Simulation summary

Compound & Space group & Case & Method & Remark & Cell volume per atom [Å3/atom] & observed \\
\hline
ScPt$_5$As & P4/mmm & - & OFR2 & - & 16 & - \\
Cu$_2$GeS$_3$ & Cm & ordered variant in Cm & PET-OMat-S (machine-learned potential) & - & 19 & - \\
Ca$_2$PbO$_3$ & P$\bar{3}$m1 & - & r2SCAN & - & 15 & - \\
B8 BeSe & - & at 6 GPa & GFN1-xTB (tight binding) & - & 14 & - \\
Bi$_2$Sb$_2$Se$_3$Te$_3$ & Pm & - & r2SCAN & - & 32 & - \\
ScBiO4 & Cmmm & - & HSE06 & - & 13 & - \\
B19 TiAu & Pmma & at 7.5 GPa & PBEsol & - & 16 & TiAu (Pm-3m) at ambient pressure: volume = 17.23 Å³/atom (diffraction) \\
V4W & I4/m & - & PET-OMat-S (machine-learned potential) & - & 14 & - \\
Sc3IrO6 & R-3 & -0.5% biaxial strain in the (0001) plane & r2SCAN & - & 12 & - \\
SrMnZnSb & P4/nmm & - & PBEsol & not the ground state & 24 & - \\
Pd$_4$Ag$_2$ZnGa & P4/mmm & - & r2SCAN & - & 15 & - \\
PdAuIn$_2$ & P$\bar{3}$m1 & - & MACE-MPA-0 (machine-learned potential) & - & 22 & - \\
CsTaF$_6$ & R$\bar{3}$ & - & PBEsol & - & 26 & - \\
C10H5F5Fe & P21/m & at 1 GPa & HSE06+D3 & - & 10 & C10H5F5Fe (P21/m) at ambient pressure: volume = 10.81 Å³/atom (100 K, diffraction) \\
C$_2$H$_6$Cd & P2$_1$/c & at 2 GPa & r2SCAN+D4+SOC & - & 9 & C2H6Cd (P21/c) at ambient pressure: volume = 11.16 Å³/atom (150 K, diffraction) \\
UCu2P2O10 & C2/m & +2% biaxial strain in the (010) plane & r2SCAN & - & 13 & - \\
CdZrSi$_2$O$_7$ & C2 & - & HSE06 & - & 12 & - \\
ZrNbVN3 & Imm2 & -2.4% biaxial strain in the (001) plane & MACE-MPA-0 (machine-learned potential) & - & 11 & - \\
RhNi$_4$ & I4/mmm & +1% isotropic strain within the (001) plane & rVV10 & - & 12 & - \\
Sr$_6$AlInO$_2$ & Fm$\bar{3}$m & - & r2SCAN & - & 28 & - \\
Sc$_4$SbS$_2$ & Cmcm & -1.5% isotropic strain within the (001) plane & PBEsol & - & 19 & - \\
ZrNiGe & Pnma & uniaxial [100] strain of +3% & r2SCAN & - & 16 & - \\
Pd2PtSn4 & C2/m & - & PBEsol & - & 21 & - \\
Fe$_3$TlCd$_2$ & P4/mmm & - & PBEsol & - & 16 & - \\
In$_4$NPAs$_2$ & P3m1 & at 4 GPa & GFN1-xTB (tight binding) & - & 23 & - \\
RbY2TlSe4 & P-6m2 & +2% biaxial strain in the (11-20) plane & SG4 & - & 29 & - \\
B8 BaO & - & - & r2SCAN & - & 21 & - \\
MgIn & C2/m & - & r2SCAN & - & 23 & MgIn (P4/mmm): volume = 23.03 Å³/atom (diffraction) \\
YLuAu$_6$ & Pmm2 & uniaxial [001] strain of +0.75% & PBEsol & - & 19 & - \\
wurtz-stannite MgCu$_2$SiSe$_4$ & - & +1.5% isotropic strain within the (010) plane & r2SCAN & - & 22 & unstrained MgCu2SiSe4 (Pmn21): volume = 21.98 Å³/atom (293 K, diffraction) \\
VNi2Si3 & R3m & - & PBEsol & - & 13 & - \\
Kr & Fm$\bar{3}$m & at 4 GPa & r2SCAN+D3(BJ) & - & 32 & - \\